| Formula | Space group | System | Theory | Remark | Result | experimental value |
|---|---|---|---|---|---|---|
| orthorhombic Al4ScP3Se3 | Pmm2, no. 25 | - | DFT-PBEsol | - | lowest optical phonon at the zone centre (negative if imaginary) 39.10 cm⁻¹ | - |
| trigonal PdSe2 | P-3m1, no. 164 | on the lattice of PdTe2 | rVV10 | - | density of states within about 0.2 eV of the Fermi level 0.539 states/eV per atom; mean Fermi velocity 3.644 10⁵ m/s | - |
| tetragonal Hf2CuP3 | P-4m2, no. 115 | - | DFT (LDA) | - | density of states within about 0.2 eV of the Fermi level 0.353 states/eV per atom | - |
| cubic W3Nb | Pm-3n, no. 223 | - | HISS | - | volume 16.5 Å³ per atom | - |
| cubic HgCaNaSb | F-43m, no. 216 | - | PBEsol+D3 | - | formation energy -0.70 eV per atom | - |
| tetragonal C3Si2 | I41/amd, no. 141 | - | hybrid DFT (HSE06) | - | volume 9.2 Å³ per atom | - |
| tetragonal Rh6NbV | P4/mmm, no. 123 | - | hybrid DFT (HSE06) | - | density of states within about 0.2 eV of the Fermi level 0.360 states/eV per atom | - |
| tetragonal CdCu2SiTe4 | I-42m, no. 121 | on the lattice of Cu2ZnSiTe4 | DD-r²SCANH | - | calculated band gap 1.33 eV | - |
| H6S2IBr | R3m | - | rev-vdW-DF2 | - | shear modulus (Hill average) 7.57 GPa; Young's modulus (Hill average) 19.20 GPa; elastic constant C11 35.13 GPa; elastic constant C12 11.99 GPa; elastic constant C13 11.02 GPa; elastic constant C33 10.99 GPa | - |
| monoclinic RuGe2 | C2/m, no. 12 | - | LDA (VWN) | - | density of states within about 0.2 eV of the Fermi level 0.241 states/eV per atom | - |
| tetragonal Au4HfY | P4/mmm, no. 123 | - | DFT-PBEsol | - | resistivity times mean free path, ρλ (along c) 59.34 10⁻¹⁶ Ω m² | - |
| hexagonal AlPtZr | P63/mmc, no. 194 | - | DFT (LDA) | - | calculated band gap 0.00 eV | - |
| trigonal Mo3HfC2N2 | P-3m1, no. 164 | on the lattice of NbMo3C2N2 | hybrid DFT (HSE06) | - | density of states within about 0.2 eV of the Fermi level 0.144 states/eV per atom | - |
| tetragonal AgHfSc2 | P4/mmm, no. 123 | - | MACE-MPA-0 (machine-learned potential) | - | bulk modulus 74 GPa | - |
| orthorhombic Al2In3P5 | Imm2, no. 44 | - | MVS | - | mean electron effective mass 0.34 electron masses | - |
| orthorhombic TiHf2GeO8 | Cmmm, no. 65 | - | DFT-PBEsol | - | lowest optical phonon at the zone centre (negative if imaginary) -72.02 cm⁻¹ | - |
| TiZrPbSe6 | R3 | - | r²SCAN+rVV10 | - | density 6.017 g/cm³; mean distance to the nearest neighbour 2.617 Å; lattice constant a 6.624 Å; lattice constant c 17.87 Å; mean distance from the Pb site to its 6 nearest neighbours 2.881 Å | - |
| tetragonal RbCs3S2 | P-4m2, no. 115 | - | PET-OMAD-S (machine-learned potential) | - | shear modulus (Hill average) 2.75 GPa; Young's modulus (Hill average) 7.82 GPa; elastic constant C11 22.06 GPa; elastic constant C12 16.61 GPa; elastic constant C13 11.09 GPa; elastic constant C33 24.22 GPa | - |
| orthorhombic Ga6As5Sb | Pmm2, no. 25 | - | B3PW91 | - | calculated band gap 1.26 eV | - |
| cubic Cu3N | - | +2.25% biaxial strain in the (001) plane | DFT-PBEsol | without LO-TO splitting | highest zone-center phonon frequency 716 cm⁻¹ | Cu3N (cubic anti-ReO3, Pm-3m): highest zone-centre phonon = 629.1 cm⁻¹ (film, FTIR reflectivity and transmissivity) |
| SrCuSn3 | I4mm | on the lattice of SrCuGe3 | rSCAN | - | calculated band gap 0.00 eV | - |
| monoclinic Y4ZnSe7 | Cm, no. 8 | - | DFT-PBEsol | - | mean distance from the Zn site to its 6 nearest neighbours 2.664 Å | - |
| tetragonal W2ZrTa3 | P4/mmm, no. 123 | +3% uniaxial strain along [001] | DFT (r2SCAN) | - | density of states within about 0.2 eV of the Fermi level 0.929 states/eV per atom; energy relative to the unstrained cell 9.347 meV/atom; uniaxial stress, positive in tension 5.501 GPa | - |
| SnPtS2Te2 | P3m1 | - | hybrid DFT (HSE06) | - | calculated band gap 0.00 eV | - |
| orthorhombic AlY | Cmcm, no. 63 | - | HSE03 | doubtful: it relaxed to a cell whose proportions differ from the given one's by over 8%; without LO-TO splitting | highest zone-center phonon frequency 322 cm⁻¹ | - |
| tetragonal AgBaSeF | P4/nmm, no. 129 | - | DFT (LDA) | without LO-TO splitting | highest zone-center phonon frequency 276 cm⁻¹ | - |
| hexagonal Ga2CuAuO4 | P-6m2, no. 187 | at 8 GPa | LDA+U | - | volume 10.7 Å³ per atom | - |
| orthorhombic Ag2SiS3 | Cmc21, no. 36 | - | DFT-PBEsol | - | static dielectric constant 10.0 | - |
| monoclinic Pb2Zn3SiP6 | C2, no. 5 | - | PET-OMat-S (machine-learned potential) | - | formation energy -0.11 eV per atom | - |
| tetragonal GaTiSb | P4/nmm, no. 129 | - | DFT-PBEsol | - | lowest optical phonon at the zone centre (negative if imaginary) 81.06 cm⁻¹; resistivity from phonons at 300 K (in the basal plane) 40.58 μΩ cm; resistivity from phonons at 300 K (along c) 67.92 μΩ cm; electron-phonon coupling constant λ 0.772; electrons' mean free path at 300 K 2.511 nm | - |
| NiAs-type ScTe | P63/mmc, no. 194 | -2% biaxial strain in the (11-20) plane | hybrid DFT (HSE06) | doubtful | mean Fermi velocity 4.591 10⁵ m/s | - |
| trigonal Ga2NP | P3m1, no. 156 | +1.2% biaxial strain in the (10-10) plane | DFT (r2SCAN) | doubtful | resistivity at 300 K 48.9 μΩ cm | - |